DFT results

Crystal & Space group & Case & Theory & Remark & Result & experiment \\
\hline
ordered Ti3ZnAl0.5In1.5 & I4mm, #107 & - & HSE06 & - & calculated band gap Eg 0.00 eV & - \\
Co9 Mo1 V2 & P-3m1, #164 & - & SevenNet-l3i5 (machine-learned potential) & - & transverse elastic wave velocity in the polycrystal 3.412 km s⁻¹; θD from elastic constants 510.3 K & - \\
MgBi2O6 & P42/mnm & +0.5% biaxial strain in the (001) plane & HSE06 & - & calculated band gap Eg 1.19 eV & unstrained MgBi2O6 (P42/mnm): band gap 1.8 eV (powder, optical band gap) \\
Mo3AlGa2Sb3 & Fmm2 & - & r2SCAN & - & V/N 17.2 Å3/atom & - \\
Mg8SeSTe6 & Pm & -1% uniaxial strain along [010] & r2SCAN+D3(BJ) & - & V/N 30.5 Å3/atom & - \\
Au2 Cd1 Se1 Sn1 Te3 & Cm, #8 & - & r2SCAN & - & calculated band gap Eg 0.00 eV & - \\
S2 Sn1 Te2 Ti1 & P3m1, #156 & - & HISS & - & calculated band gap Eg 0.00 eV & - \\
Mg1 Sn1 Zr6 & P-6m2, #187 & - & LDA & - & calculated band gap Eg 0.00 eV & - \\
Ag2RhO2F & P-3m1 & - & r2SCAN & - & electron band mass 1.48 mₑ & - \\
Au1 Bi1 Cs1 Rb1 & Ama2, #40 & using the CsKAuBi cell parameters & PBEsol & - & frequency of the lowest Γ-point optical mode (negative values denote imaginary frequencies) 25.00 cm-1 & - \\
SrMg2Cu2 & I4/mmm & - & r2SCAN & without LO-TO splitting & highest-frequency Γ mode without LO–TO splitting 262 cm-1 & - \\
Ba1 Cd1 Mo1 O6 Sr1 & F-43m, #216 & - & PBEsol & doubtful & directionally averaged hole effective mass (harmonic mean) 0.641 mₑ & - \\